First-principles data

DFT-LDA gives Ta4AlC3 in P6_3/mmc a stiffness matrix element C33 of 450 GPa, a stiffness matrix element C44 of 160 GPa and a stiffness matrix element C66 of 174 GPa.

BEEF-vdW gives 1T-titanium diselenide a stiffness matrix element C33 of 9.9 GPa, a stiffness matrix element C44 of 4.0 GPa and a stiffness matrix element C66 of 37.0 GPa. When it is measured, the C33 is 39 GPa (trigonal, single crystal, inelastic neutron scattering), the C44 is 14.3 GPa (trigonal, single crystal, inelastic neutron scattering) and the C66 is 39 GPa (trigonal, single crystal, inelastic neutron scattering).

revPBE gives wurtzite ZnO in P63mc a stiffness matrix element C33 of 189 GPa, a stiffness matrix element C44 of 37.1 GPa and a stiffness matrix element C66 of 41.2 GPa. When ZnO (P63mc) is measured, the C33 is 218 GPa (zincite, single crystal, 298 K), the C44 is 42.47 GPa (single crystal, 300 K) and the C66 is 44.2 GPa (bulk).

PBE0 predicts that pyrite-type platinum diantimonide has a stiffness matrix element C33 of 271 GPa, a stiffness matrix element C44 of 67.2 GPa and a stiffness matrix element C66 of 67.2 GPa. As measured, it has a C44 of 59 GPa (pyrite, single crystal, 298 K, ultrasonic pulse-echo).

optB86b-vdW predicts that LaRu4P12 in Im-3 has a stiffness matrix element C33 of 302 GPa, a stiffness matrix element C44 of 103 GPa and a stiffness matrix element C66 of 103 GPa.

optB88-vdW predicts that orthorhombic chrome carbide has a stiffness matrix element C33 of 490 GPa, a stiffness matrix element C44 of 223 GPa and a stiffness matrix element C66 of 233 GPa.

HSE predicts that spinel zinc thiochromite in Fd-3m has a stiffness matrix element C33 of 144 GPa, a stiffness matrix element C44 of 55.9 GPa and a stiffness matrix element C66 of 55.9 GPa.

optB88-vdW predicts that rock-salt EuTe in Fm-3m has a stiffness matrix element C33 of 100 GPa, a stiffness matrix element C44 of 15.7 GPa and a stiffness matrix element C66 of 15.7 GPa. In experiments on it, the C44 is 16.3 GPa (single crystal, 77.6 K, ultrasonic velocities).